ZnGeS2 in R3m by PBEsol on HSE06 bands+SOC => electron mobility at 300 K (mean over directions) 39.92 cm²/(V s), electron mobility at 300 K (in the basal plane) 34.55 cm²/(V s), electron mobility at 300 K (along c) 50.64 cm²/(V s)
rock-salt ScS by SOGGA => volume 16.9 Å³/atom [experiment: volume 17.23 Å³/atom (diffraction)]